Simulation summary

| compound | space group | system | method | volume [Å³ per atom] | experimental value |
|---|---|---|---|---|---|
| HfSrSb2Te2 | #99 | (100) biaxial strain, ε = -0.75% | PET-OMAD-S+D3(BJ) (machine-learned potential) | 26.0 | - |
| MnFeNi | Cm | -1.5% uniaxial strain along [010] | MEAM (force field) | 11.7 | - |
| Sn2Pb4P2O13 | #44 | - | PBE | 12.8 | - |
| SnTe2 | #227 | - | LDA | 29.6 | - |
| SnHfGa2Cu2O8 | #44 | - | PBEsol | 11.5 | - |
| MgZn7S8 | P3m1 | +2% biaxial strain in the (0001) plane | PBE | 21.1 | - |
| Nb5N6 | P63/mcm | -1.5% biaxial strain in the (10-10) plane | PET-MAD-S 1.6 (machine-learned potential) | 10.9 | unstrained Nb5N6 (P63/mcm): volume 11.02 Å³/atom (diffraction) |
| CuTh2 | #140 | - | r²SCAN+rVV10 | 25.0 | volume 26.00 Å³/atom (diffraction) |
| β-K2CO3 | C2/c | - | PBE | 16.5 | K2CO3 (P21/c): volume 15.71 Å³/atom (diffraction) |
| Ni2Co2WSi7 | #160 | (0001) biaxial strain, ε = -1% | SevenNet-l3i5 (machine-learned potential) | 13.3 | - |
| MnFe6Co | P4/mmm | -0.5% biaxial strain in the (001) plane | PBE | 11.3 | - |
| W2MoO9 | P-3m1 | - | MACE-MPA-0 (machine-learned potential) | 14.4 | - |
| VSiC2 | #186 | - | r2SCAN | 11.0 | - |
| WRu2Al | P4/mmm | - | PBEsol | 13.9 | - |
| Y10NiCd3 | P63/mmc | - | PBE | 28.2 | - |
| ScLaB2O6 | #148 | uniaxial strain ε = -0.75% along [11-20] | SCAN | 11.7 | - |
| AuCu3-type ScIn3 | Pm-3m | - | LDA | 21.3 | volume 22.18 Å³/atom (diffraction) |
| Al11NiTa4 | #21 | (001) biaxial strain, ε = +1% | LDA | 15.3 | - |
| ZnSnCs2Br6 | #87 | - | PBE | 35.5 | - |
| ZnHgS2 | P-4m2 | - | Stillinger-Weber (force field) | 22.3 | - |
| ZnGaInO4 | #160 | - | PBEsol | 11.6 | - |
| CdMgHF3 | #63 | (001) biaxial strain, ε = +1.5% | PBEsol | 12.6 | - |
| PtSr2TeO6 | #87 | (100) biaxial strain, ε = +0.75% | SevenNet-l3i5 (machine-learned potential) | 14.0 | - |
| vacancy-ordered double perovskite PtK2Br6 | #225 | under 2 GPa | MACE-MPA-0 (machine-learned potential) | 30.0 | PtK2Br6 (Fm-3m) at ambient pressure: volume 30.80 Å³/atom (diffraction) |